DFT results

NbPtGe (Pnma) / SevenNet-l3i5 (machine-learned potential) / volume per atom 16.4 Å³/atom
RhCo$_3$Ni$_2$Al$_6$ (C2/m) / r2SCAN meta-GGA (remark: doubtful) / volume per atom 11.9 Å³/atom
Ti$_3$Pd$_2$PtIn$_3$ (P$\bar{6}$2m) / HSE06 hybrid DFT / volume per atom 17.5 Å³/atom
Ti$_2$TaNbCo$_4$Al$_4$ (Cm) / DFT (PBEsol) / volume per atom 13.6 Å³/atom
Sr$_6$AsPSb$_2$ (Pmm2) / PET-MAD-S 1.6+D3(BJ) (machine-learned potential) / volume per atom 34.3 Å³/atom
Nb2GaC MAX phase (P63/mmc) / SevenNet-l3i5 (machine-learned potential) / volume per atom 14.8 Å³/atom
Mn$_3$Ge (Fm$\bar{3}$m) / MACE-MPA-0 (machine-learned potential) / volume per atom 12.0 Å³/atom
TaV$_2$Ge$_6$ (C222) / r2SCAN meta-GGA / volume per atom 15.0 Å³/atom
In$_6$PAs$_5$ (R3) / PET-OMAD-S+D3(BJ) (machine-learned potential) / volume per atom 26.9 Å³/atom
HfTiSiGe (P2$_1$/m) / MACE-MPA-0 (machine-learned potential) / volume per atom 16.6 Å³/atom
WGaSe$_4$ (C2/m) / SG4 / volume per atom 20.8 Å³/atom
Ti$_3$CoIr$_2$Rh$_3$Al$_3$ (Imm2) / DFT (PBEsol) / volume per atom 13.6 Å³/atom
MgCd$_7$Ga (Fmm2) / HSE06 hybrid DFT / volume per atom 21.7 Å³/atom
PbInGaO$_4$ (Imma) / HSE06 hybrid DFT / volume per atom 13.7 Å³/atom
K$_2$Li$_4$SbAs (Pmm2) / AM05 / volume per atom 25.5 Å³/atom
tellurium (Pm$\bar{3}$m) / DFT (PBEsol) / volume per atom 31.1 Å³/atom [measured: Te (P3121): volume 33.99 Å³/atom (diffraction)]
In$_8$Al$_2$AsPSb$_8$ (C222) / DFT (PBEsol) / volume per atom 31.9 Å³/atom
AuBr2ClKRb3 (Pm) / r2SCAN meta-GGA / volume per atom 39.1 Å³/atom
WFe$_5$Al$_4$ (P4/mmm) / PET-OMat-S (machine-learned potential) (remark: doubtful: it relaxed to a cell whose proportions differ from the given one's by over 8%) / volume per atom 12.2 Å³/atom
MgHfN$_2$ (P3m1) / HSE06 hybrid DFT / volume per atom 12.4 Å³/atom
Cs$_2$LiSb (Cmcm) / PET-MAD-S 1.6 (machine-learned potential) / volume per atom 43.5 Å³/atom
PdAuSn (I4mm) / r2SCAN meta-GGA / volume per atom 18.3 Å³/atom
Ca2PdH4 (I4/mmm) / DFT (PBEsol) / volume per atom 11.9 Å³/atom
AuO (P2$_1$/c) / SevenNet-l3i5 (machine-learned potential) (remark: doubtful: it relaxed to a cell whose proportions differ from the given one's by over 8%) / volume per atom 15.6 Å³/atom